First-principles data

Crystal & Symmetry & Case & Functional & Remark & Result & observed \\
\hline
monoclinic InAlO$_3$ & C2/m & +4.5% uniaxial strain along [001] & PBEsol & doubtful & harmonic average of the effective mass of holes over crystal directions 3.284 m₀ & - \\
monoclinic Ta$_2$W$_2$Mo$_3$ & C2/m & -1.6% biaxial strain in the (001) plane & EAM (force field) & - & E$_{strained}$ − E$_{unstrained}$ 11.61 meV atom⁻¹; mean in-plane stress σ$_∥$ (positive = tensile) -7.184 GPa & - \\
trigonal SrZn$_2$P$_2$ & P$\bar{3}$m1 & - & LDA & - & theoretical minimum vertical band gap 0.984 eV & smallest direct gap = 1.89 eV (powder, diffuse reflectance) \\
monoclinic CoNi$_3$Ge$_2$Si$_2$ & Pm & - & PBEsol & - & formation enthalpy -0.48 eV/atom & - \\